With r2SCAN, we obtain for Pr2Pt3 (Cmce) a formation enthalpy of -1.1 eV atom⁻¹. With r2SCAN, we obtain for SrPt₂Zn₄ (P4₂/mnm) a formation enthalpy of -0.6 eV atom⁻¹. Calculations on Sr₁₆Sc₇ZrW₈O₄₈ (P1) with r2SCAN+U yield a formation enthalpy of -3.2 eV atom⁻¹. With HSE06, we obtain for zinc blende CdS a formation enthalpy of -0.8 eV atom⁻¹. When it is measured, the formation enthalpy is -147.6 kJ/mol (powder, 298 K, oxide melt drop solution calorimetry). Calculations on Ti3NbAl2C2 (P3m1) with r2SCAN yield a formation enthalpy of -0.8 eV atom⁻¹. With HSE06, we obtain for trigonal Na₃InCl₆ a formation enthalpy of -1.7 eV atom⁻¹. With r2SCAN, we obtain for K4TeO4 (P-1) a formation enthalpy of -1.5 eV atom⁻¹. With r2SCAN+rVV10, we obtain for Nb2Au3 (I4/mmm) a formation enthalpy of -0.1 eV atom⁻¹. Calculations on La(HCO₂)₃ (R3m) with r2SCAN yield a formation enthalpy of -1.6 eV atom⁻¹. Calculations on NbNiAl (Amm2) with r2SCAN yield a formation enthalpy of -0.5 eV atom⁻¹. Calculations on KTi₂As₂O (P4/mmm) (no spin) with r2SCAN yield a formation enthalpy of -1.5 eV atom⁻¹. Calculations on alpha-Zr₂N₂S with r2SCAN yield a formation enthalpy of -2.0 eV atom⁻¹. Calculations on Dy₄Fe₂N₇ (C2/m) with r2SCAN yield a formation enthalpy of -1.2 eV atom⁻¹. With r2SCAN, we obtain for Sc6Pt5Ge (P2/m) a formation enthalpy of -1.2 eV atom⁻¹. With r2SCAN0, we obtain for Sr₂₆MnO₂₇ (Fm3̄m) a formation enthalpy of -2.9 eV atom⁻¹. Calculations on LiBiSn3Te5 (R3m) with r2SCAN+rVV10 yield a formation enthalpy of -0.4 eV atom⁻¹. With r2SCAN, we obtain for Ni₄GaGe (Pmc2₁) a formation enthalpy of -0.3 eV atom⁻¹. Calculations on CaRh₆Sb₄ (P6̄m2) with r2SCAN+rVV10 yield a formation enthalpy of -0.6 eV atom⁻¹. With r2SCAN, we obtain for AlF3 (Cmcm) a formation enthalpy of -3.9 eV atom⁻¹. Experimentally, AlF3 (R-3c) has a formation enthalpy of -1491 kJ/mol (298 K). With r2SCAN, we obtain for TaMnIr₂ (P4/mmm) a formation enthalpy of -0.6 eV atom⁻¹. Calculations on Ti₂BeSi₂ (P4/mbm) with r2SCAN yield a formation enthalpy of -0.5 eV atom⁻¹. Calculations on CaAg₂SiS₄ (I222) with HSE06 yield a formation enthalpy of -0.9 eV atom⁻¹. With r2SCAN+U, we obtain for Mg₄FeO₅ (C2/m) a formation enthalpy of -2.7 eV atom⁻¹. Calculations on Ca₄SiP₄ (P4̄3n) with r2SCAN yield a formation enthalpy of -1.2 eV atom⁻¹.